When silver indium telluride in I$\bar{4}$2m, no. 121 is calculated with r2SCAN, the ΔE$_f$ is -0.30 eV per atom. When AgInTe2 (I-42d) is measured, the formation enthalpy is -115 kJ/mol (at 298 K, by electromotive force measurements).
When Ti2VSi2 in P4/mbm (-1% uniaxial strain along [110]) is calculated with HSE06, the computed bandgap energy is 0.00 eV.
We ran r2SCAN on V2Ru5Ir in Amm2 and found that its ΔE$_f$ is -0.21 eV per atom.
We ran HISS on Pt$_2$ZnGa$_2$ in P$\bar{3}$m1, no. 164 and found that its D(E) averaged from about 0.2 eV below to about 0.2 eV above E$_F$ is 0.219 states/eV per atom.